Calculated properties

crystal	symmetry	system	theory	result	observed
beryllium chloride	P2_13	-	PBE0	net magnetic moment μ 0.00 μ_B/atom	-
Zr2BeBN	P6_3/mmc	-	r²SCAN	intrinsic resistivity at 300 K 15.8 μΩ-cm	-
InGa2N3	Cmc2_1	temperature: 300	r²SCAN	lattice thermal conductivity along the most conductive direction at 300 K (BTE, r2SCAN) 68.99 W/m-K; average lattice thermal conductivity κ_L at 300 K without isotope scattering (Boltzmann transport equation, r2SCAN) 69.82 W/m-K; four-phonon scattering fraction for heat-carrying modes at 300 K from the Boltzmann transport equation with r2SCAN 4.0 %; thermal-conductivity-weighted median phonon mean free path at 300 K from r2SCAN BTE calculations 441.9 nm; lattice thermal conductivity along the a axis at 300 K from the Boltzmann transport equation with r2SCAN 62.04 W/m-K; component of the lattice thermal conductivity tensor along b at 300 K (DFT-r2SCAN, BTE) 67.26 W/m-K	-
CaAl9Bi2Sb7Te	R3m	-	Boltzmann equation in r2SCAN	proportion of κ_L due to wave-like phonon tunnelling at 300 K (Boltzmann equation, r2SCAN) 1.02 %; κ_ph anisotropy (most conductive over least conductive direction) at T = 300 K in r2SCAN 4.3; lattice thermal conductivity along the least conductive direction at 300 K (r2SCAN) 3.78 W/m-K; r2SCAN average phonon linewidth-to-frequency ratio at 300 K 0.3 %; lattice thermal conductivity (κ_xx + κ_yy + κ_zz)/3 at 300 K (r2SCAN, BTE) 12.22 W/m-K	-
SrPbO2	P21/m	-	r2SCAN+rVV10	bulk modulus B 32 GPa	-
defect chalcopyrite mercury thiogallate	-	-	r2SCAN+rVV10	bulk modulus B 46 GPa	bulk modulus = 48.4 GPa (powder, high-pressure XRD in methanol-ethanol)
SiOS	P212121	-	HSE06	calculated E_g (direct) 5.71 eV	-
Al4GeO8	P4_2/nnm	-	r²SCAN	calculated band gap 4.61 eV	-
Mn2Ga2S5	P-3m1	-	r2SCAN+rVV10	cell volume per atom 19.7 A^3/atom	-
RbAuH3	I4/mmm	-	r2SCAN+rVV10	shear modulus μ 12 GPa; elastic modulus 31 GPa	-
LiBiS2	Pnma	-	r²SCAN	net magnetic moment μ 0.00 μ_B/atom	-
HgBeTe2	I-42d	-	r2SCAN+rVV10	ΔE_f -0.30 eV atom⁻¹	-